Calculated properties

At the DFT (r2SCAN) level, LaCoSn (space group P4/nmm) shows an energy of formation of -0.52 eV per atom.

At the DFT (r2SCAN) level, TiGeSi (space group C2/c) shows a bulk modulus of 135 GPa.

According to DFT (r2SCAN), CuAlAs4 (space group P41) has a density of 4.77 g/cm³, an energy above competing phases of 34 meV/atom and a cohesive energy of 3.34 eV/atom.

According to hybrid DFT (HSE06), BiTa7O19 (space group P-6c2) has an energy of formation of -2.79 eV per atom.

According to Boltzmann equation in r²SCAN+U, Mg4NiO5 (space group P6_3/mmc) (temperature: 300) has a mean width of the phonons, as a share of their frequency, at 300 K by the Boltzmann equation in r2SCAN+U of 0.92 % and a share of the lattice thermal conductivity that is tunnelling between modes at 300 K by the Boltzmann equation in r2SCAN+U of 5.07 %.

At the r²SCAN+rVV10 level, the (10-10) facet of CsRhTe2 (space group P6_3/mmc) shows a surface energy of 0.52 J/m².

According to r²SCAN+D4, ZrTe2 (space group R-3m) has a width of the clear window above the lowest plasmon of 0.25 eV, a transmittance of daylight through a film 10 nm thick of 64 %, a width of the hyperbolic range of photon energy of 0.07 eV, a chroma C* of 23, a lightness L* of 62 and a redness a* of 19.

According to hybrid DFT (HSE06), Sr2CuO2F2 (space group I4/mmm) (remark: without scattering by spins) has a lattice thermal conductivity along a at 300 K by the Boltzmann equation in HSE06 of 7.98 W/(m K), a lattice thermal conductivity along b at 300 K by the Boltzmann equation in HSE06 of 7.98 W/(m K), a lattice thermal conductivity along c at 300 K by the Boltzmann equation in HSE06 of 4.41 W/(m K), a mean lattice thermal conductivity with one isotope of each element at 300 K by the Boltzmann equation in HSE06 of 6.81 W/(m K) and a lattice thermal conductivity in its best direction at 300 K by the Boltzmann equation in HSE06 of 7.98 W/(m K).

According to hybrid DFT (HSE06), Na2MgCd3Al2Te8 (space group P1) has a calculated least direct gap of 2.34 eV, a density of 4.41 g/cm³ and an energy above competing phases of 13 meV/atom.

According to r²SCAN+rVV10, Cs2CdGeSe4 (space group I-42m) has a volume of 31.8 Å³ per atom.

According to r²SCAN+rVV10, RbInS2 (space group C2/c) has an energy of formation of -1.18 eV per atom.

According to ensemble Monte Carlo (on r²SCAN's valleys corrected by HSE06), In7GaP8 (space group F-43m) has a mean velocity of electrons over their first 50 nm at 100 kV/cm of 4.18 10⁷ cm/s and a drift velocity of electrons at 100 kV/cm of 0.86 10⁷ cm/s.

At the hybrid DFT (HSE06) level, CaCu2O2 (space group I4_1/amd) shows a calculated band gap of 2.75 eV.

At the DFT (r2SCAN) level, ScPt3Ga6 (space group P63/mcm) shows a net moment of 0.00 μB per atom.

According to fully quasi-harmonic phonons in HSE06 (with r²SCAN's k-mesh correction), Sc4Hf2Si6O19N2 (space group C2/m) has a mean linear thermal expansion at 300 K in the full quasi-harmonic approximation by HSE06 of 2.4 10⁻⁶/K.

At the DFT (r2SCAN) level, the (112) surface of RuP4 (space group P41212) shows a surface energy of 1.26 J/m².

At the G₀W₀@r²SCAN, with spin-orbit coupling where it matters, averaged at 300 K, over all directions level, TlScS2 (space group R-3m) shows a mean electron mass by G0W0 of 0.71 mₑ.

At the DFT (r2SCAN) level, Li13Ni6Ge5O21F3 (space group Cm) shows a largest atomic moment of 1.59 μB, a magnetisation of 0.00 T and a lead of parallel spins over the best other order of -84 meV per magnetic atom.

According to r²SCAN+rVV10, Sr4PtBi2 (space group I-42d) has a shear modulus of 17 GPa and a Young's modulus of 43 GPa.

According to r²SCAN+rVV10, orthorhombic SiS2 has an energy of formation of -0.75 eV per atom. As measured, it has a formation enthalpy of -250.6 kJ/mol (298 K).

According to r²SCAN+rVV10, KCuSiTe3 (space group P2_13) has a volume of 32.7 Å³ per atom.

According to DFT (r2SCAN), K3Y2ScS6 (space group C2/m) has an energy of formation of -2.13 eV per atom.

At the r²SCAN+U level, Bi2MnHfO6 (space group R3) shows an energy of formation of -2.22 eV per atom.

At the Boltzmann equation in r²SCAN level, calcite-type ScBO3 (temperature: 300) shows a mean lattice thermal conductivity at 300 K by the Boltzmann equation in r2SCAN of 17.94 W/(m K), a lattice thermal conductivity in its worst direction at 300 K by the Boltzmann equation in r2SCAN of 17.15 W/(m K), a ratio of the best direction's lattice thermal conductivity to the worst's at 300 K by the Boltzmann equation in r2SCAN of 1.07, a mean width of the phonons, as a share of their frequency, at 300 K by the Boltzmann equation in r2SCAN of 1.10 % and a share of the lattice thermal conductivity that is tunnelling between modes at 300 K by the Boltzmann equation in r2SCAN of 2.00 %. Measurements on ScBO3 (R-3c) find a thermal conductivity of 23 W/(m K) (along c, 300 K, absolute steady-state longitudinal heat flow).

According to DFT (r2SCAN), Dy2InGe2 (space group P4/mbm) (remark: 4f levels left out) has a calculated band gap of 0.00 eV.

At the DFT (r2SCAN) level, NaSc2AsS2 (space group R-3m) shows a shear modulus of 39 GPa and a Young's modulus of 97 GPa.

According to DFT (r2SCAN), the (112) facet of MnCo3 (space group P4/mmm) has a work function of 4.26 eV.

According to DFT (r2SCAN), the (112) surface of Na4CdTl3 (space group P-4m2) has a work function of 3.13 eV.

According to DFT (r2SCAN), TiOs3B8 (space group P6_3/mmc) has a volume of 9.0 Å³ per atom.

At the phonons at Γ and the response to a field (r²SCAN+rVV10) level, Te8S (space group C2) (temperature: 900, bands: hse06, carriers: electrons, doping: 19) shows a static permittivity, as AMSET was given it of 36.8 and a polar phonon's effective energy of 13 meV.

At the hybrid DFT (HSE06) level, Ba2CaSb2 (space group I-42d) shows a calculated least direct gap of 0.74 eV.

According to r²SCAN+rVV10, RbCuAl2Te4 (space group Ama2) has an energy of formation of -0.65 eV per atom.